First-principles data

| compound | space group | case | functional | remark | result | expt. |
|---|---|---|---|---|---|---|
| MgUB2O7 | Pbcm | - | r2SCAN | - | rms displacement at 298 K (B, a) 0.069 Å; rms displacement at 298 K (B, b) 0.072 Å; rms displacement at 298 K (B, c) 0.124 Å; rms displacement at 298 K (O, a) 0.091 Å; rms displacement at 298 K (O, b) 0.101 Å; rms displacement at 298 K (O, c) 0.138 Å | - |
| SnIn5Sb3Te | P1, No. 1 | - | HSE06 with spin–orbit coupling | - | undoped Seebeck coefficient (300 K) -176 μV/K; undoped Seebeck coefficient (600 K) -104 μV/K; undoped Seebeck coefficient (900 K) -84 μV/K | - |
| ZnCaOSe | P63mc, No. 186 | temp. 300 K | r2SCAN | - | frequency below which heat is carried (50%) 58 cm-1; frequency below which heat is carried (90%) 192 cm-1 | - |
| tetragonal silver gallium sulfide | - | electron carriers | PBEsol on HSE06 bands | - | drift mobility at 300 K 500 cm²/(V s); weighted mobility at 300 K 43 cm²/(V s); diffusion coefficient at 300 K 13 cm²/s; momentum relaxation time at 300 K 58 fs; acoustic branches share of resistance to nearest 5 percent 5; conductivity mass at 300 K 0.20 m_e | - |
| PbSe2O6 | P21/c, No. 14 | electron carriers | r2SCAN with spin–orbit coupling | - | Seebeck coefficient at 900 K (doping 1e+18 per cm³) -674 μV/K; Seebeck coefficient at 900 K (doping 1e+19 per cm³) -476 μV/K; Seebeck coefficient at 900 K (doping 1e+20 per cm³) -281 μV/K; Seebeck coefficient at 900 K (doping 1e+21 per cm³) -106 μV/K | - |
| AgTmSe2 | P212121, No. 19 | - | r2SCAN | without LO-TO splitting | highest zone-center phonon 206 cm-1 | - |
| BaH2SiP4O14 | P-1, No. 2 | - | r2SCAN | - | static dielectric constant 7.2 | - |
| Nb3SnO6 | P63/mcm, No. 193 | - | r2SCAN | - | formation energy -2.31 eV/atom | - |
| MgCaBaAs2 | Cmc21, No. 36 | - | r2SCAN with spin–orbit coupling | The undoped crystal's own electrons and holes change the coefficient by 10 μV/K or more up to 10¹⁸ per cm³ at 900 K, and the second set's often at heavier doping and lower temperature too. Those values hang on the gap, and on giving electrons and holes the same relaxation time. r2SCAN usually makes a gap too narrow. HSE06 gives these bands a gap of 1.19 eV | undoped carriers of each sign (600 K) 2.6e+15 per cm³; undoped carriers of each sign (900 K) 1.3e+17 per cm³ | - |
| MgCa2SbN | P4/mmm, No. 123 | electron carriers | HSE06 with spin–orbit coupling | - | highest power factor over relaxation time (with a coefficient of at least 100 microvolt per K, 600 K) 4.6 ×10¹⁰ W/(m K² s); highest power factor over relaxation time (with a coefficient of at least 100 microvolt per K, 900 K) 7.1 ×10¹⁰ W/(m K² s) | - |
| HfNiTeO6 | P-31c, No. 163 | - | r2SCAN+U and HSE06 | - | strongest infrared line 471 cm-1; strongest infrared line's intensity 2658 km/mol; total infrared intensity 6723 km/mol; highest polar longitudinal frequency 725 cm-1 | - |
| beta-hafnium nitride iodide | - | temp. 300 K | r2SCAN+rVV10 | - | lattice thermal conductivity 14 W/(m K); isotopically pure lattice thermal conductivity 14 W/(m K); lattice thermal conductivity in 100 nm grains 8.1 W/(m K); lattice thermal diffusivity 8.0 mm²/s; isochoric heat capacity 1.70 MJ/(m³ K); heat capacity weighted anharmonic linewidth percent of frequency 0.86 | - |
| ordered Cs0.5Rb0.5CaBi | P4mm, No. 99 | - | r2SCAN+rVV10 | - | rms displacement along one axis at 0 K (Cs) 0.053 Å; rms displacement along one axis at 0 K (Rb) 0.064 Å; rms displacement along one axis at 0 K (Ca) 0.056 Å; rms displacement along one axis at 0 K (Bi) 0.040 Å | - |
| defect chalcopyrite magnesium gallium selenide | - | electron carriers | r2SCAN with spin–orbit coupling | - | highest power factor over relaxation time (with a coefficient of at least 100 microvolt per K, 300 K) 1.9 ×10¹⁰ W/(m K² s); highest power factor over relaxation time (with a coefficient of at least 100 microvolt per K, 600 K) 5.0 ×10¹⁰ W/(m K² s) | - |
| V2P (divanadium phosphide) | Pnma, No. 62 | - | r2SCAN | - | rms displacement along one axis at 0 K (V) 0.040 Å; rms displacement along one axis at 0 K (P) 0.043 Å | - |
| ordered inverse spinel magnesium indium oxide | P4122, No. 91 | - | r2SCAN | - | specific heat at 300 K 0.433 J/(g K) | - |
| Cs2Hg3I8·H2O | Cm, No. 8 | - | r2SCAN+rVV10 | - | energy above hull 0.0 meV/atom; cohesive energy 2.29 eV/atom; density 5.41 g/cm³; formation energy with spin-orbit coupling -0.852 eV/atom | - |
| TiOBr (titanium oxybromide) | Pmmn, No. 59 | temp. 300 K | r2SCAN+U+rVV10 | - | frequency below which heat is carried in 100 nm grains (50%) 104 cm-1; frequency below which heat is carried in 100 nm grains (90%) 399 cm-1 | - |
| Rh2CaO4 | Pnma, No. 62 | temp. 300 K | r2SCAN | - | lattice thermal conductivity 15 W/(m K); isotopically pure lattice thermal conductivity 15 W/(m K); lattice thermal conductivity in 100 nm grains 9.5 W/(m K); lattice thermal diffusivity 5.1 mm²/s; isochoric heat capacity 2.88 MJ/(m³ K); heat capacity weighted anharmonic linewidth percent of frequency 1.3 | - |
| BaNa2Si2O6 | P21, No. 4 | - | r2SCAN | - | volume 14.1 Å³/atom | volume 14.02 Å³/atom (diffraction) |
| GaI3 | P21/c | - | r2SCAN+rVV10 | - | isochoric specific heat at 298 K 0.215 J/(g K) | - |
| SnCrPdO6 | P42nm, No. 102 | temp. 300 K | r2SCAN | - | cubic forces at classical thermal displacements percent of harmonic 14; four phonon percent of heat carrying phonons scattering 3; tunnelling percent of conductivity 2 | - |
| Ga2MgTe4 | I-4, No. 82 | - | r2SCAN+rVV10 | - | rms displacement at 298 K (Mg, c) 0.140 Å; rms displacement at 298 K (Mg, perpendicular to c) 0.128 Å; rms displacement at 298 K (Ga, c) 0.114 Å; rms displacement at 298 K (Ga, perpendicular to c) 0.123 Å; rms displacement at 298 K (Te, c) 0.118 Å; rms displacement at 298 K (Te, perpendicular to c) 0.119 Å | - |
| SrAuScSe3 | P21/m | holes | HSE06 with spin–orbit coupling | - | Seebeck coefficient at 900 K (doping 1e+18 per cm³) 16 μV/K; Seebeck coefficient at 900 K (doping 1e+19 per cm³) 301 μV/K; Seebeck coefficient at 900 K (doping 1e+20 per cm³) 202 μV/K; Seebeck coefficient at 900 K (doping 1e+21 per cm³) 38 μV/K | - |
| TlAgTe | Pnma | - | r2SCAN+rVV10 | - | mean phonon frequency (Tl) 41 cm-1; mean phonon frequency (Ag) 69 cm-1; mean phonon frequency (Te) 90 cm-1 | - |
| Mn2Tb3C6 | P63/m, No. 176 | - | r2SCAN | - | highest mode slope 6.8 cm-1/GPa; highest mode Gruneisen parameter 0.70; least Gruneisen parameter of modes from 50 cm-1 0.38; bulk modulus 142 GPa | - |
| Fe2LuO4 | Pm, No. 6 | - | r2SCAN+U | without LO-TO splitting | highest zone-center phonon 713 cm-1 | - |
| B33 HfNi | Cmcm | - | PBEsol with spin–orbit coupling | - | resistivity at 300 K (a) 27 μΩ cm; resistivity at 300 K (b) 33 μΩ cm; resistivity at 300 K (c) 34 μΩ cm | - |
| Mo2LaRbO8 | P4/nnc, No. 126 | - | r2SCAN | - | energy above hull 0.0 meV/atom; cohesive energy 5.86 eV/atom; density 4.59 g/cm³ | - |
| Ba4As2S | I-42d | - | r2SCAN and r2SCAN+rVV10 | signs depend on the cell's orientation | ions' part of the Pockels coefficient (r63) -0.76 pm/V; ions' part of the Pockels coefficient (r41) -0.80 pm/V | - |
| PdMgTeO6 | P-31c, No. 163 | temp. 300 K | r2SCAN | - | frequency below which heat is carried in 100 nm grains (50%) 116 cm-1; frequency below which heat is carried in 100 nm grains (90%) 210 cm-1 | - |
| CuHg2InS4 | Pmn21 | electrons | HSE06 with spin–orbit coupling | - | Seebeck coefficient at 900 K (doping 1e+18 per cm³) -332 μV/K; Seebeck coefficient at 900 K (doping 1e+19 per cm³) -172 μV/K | - |